DFT results

With r²SCAN, we obtain for Pt3IrSi4 (space group Cm) (-1.5% uniaxial strain along [001], other dimensions held) a mean nearest-neighbour (NN) spacing of 2.402 Å, a d_min(Pt–first shell) of 2.403 Å and a maximum first-shell bond length around platinum of 2.923 Å. With MS2, we obtain for Pb₃Sn₅ (space group C222, No. 21) an electronic density of states near the Fermi level (within about 0.2 eV) of 0.516 states/eV per atom. Calculations on Cr₃O₆Sr (space group C2/m, No. 12) with PBE+U yield an a of 20.64 Å, a lattice constant b of 3.898 Å, a unit-cell parameter c of 5.738 Å and a conventional unit-cell parameter β of 97.60 deg. With PBE, we obtain for Cu₉Mn₃P₇Tm₂ (space group Pm, No. 6) a mean atomic volume of 14.0 Å3/atom. With PBEsol, we obtain for La2S2Te (space group I4/mmm) (at 6 GPa) a lowest ω_opt(Γ) (< 0 if imaginary) of 57.03 cm^-1. With PBE, we obtain for AlLuO₆Sc₂ (space group R3, No. 146) (on the lattice of Ga2LuAlO6) (remark: doubtful) an electron effective mass of 2.74 m₀. With PET-OMat-S (machine-learned potential), we obtain for 2H-GaP (+1.5% biaxial strain in the (0001) plane) a mean atomic volume of 21.4 Å3/atom. In the lab, unstrained GaP (F-43m) shows a volume of 20.24 Å³/atom (diffraction). Calculations on CInMn₃ (space group Pm3̄m, No. 221) (spins ferromagnetic) with PBEsol yield a mean atomic volume of 11.6 Å3/atom. Calculations on AgCu₂Ni₃Sn₂ (space group Cmmm, No. 65) (+1.6% biaxial strain in the (100) plane) with PET-OMat-S (machine-learned potential) yield a strain energy of 2.503 meV atom⁻¹ and an average in-plane normal stress (+ tensile, − compressive) of 1.712 GPa. With LDA, we obtain for Co2AlCu (space group P-6m2) an electronic density of states near the Fermi level (within about 0.2 eV) of 1.315 states/eV per atom, a Fermi velocity averaged over the Fermi surface of 2.027 10⁵ m/s, a spin polarization near the Fermi level of -36.39 % and a maximum site-projected spin moment of 0.763 Bohr magnetons. With PET-OMAD-S (machine-learned potential), we obtain for Ag₅AuSn₂ (space group Pmm2, No. 25) a mean atomic volume of 18.1 Å3/atom. With HSE06, we obtain for RbFeF4 (space group P4/mmm) a maximum site-projected spin moment of 4.316 Bohr magnetons. With PBE, we obtain for chromatite (CaCrO₄) (+1.5% biaxial strain in the (001) plane, other dimensions held) (remark: without LO-TO splitting) a top zone-centre optical mode of 904 cm^-1. With r²SCAN, we obtain for cubic Na₂S a mean atomic volume of 22.7 Å3/atom. In experiments on it, the volume is 23.39 Å³/atom (diffraction). With PBE, we obtain for HfO₄V (space group Pmc2₁, No. 26) (+0.5% uniaxial strain along [001]) a calculated bandgap energy of 0.00 eV. Calculations on PtPd2NiSi4 (space group Pm) with PET-OMat-S (machine-learned potential) yield a lowest ω_opt(Γ) (< 0 if imaginary) of 74.55 cm^-1.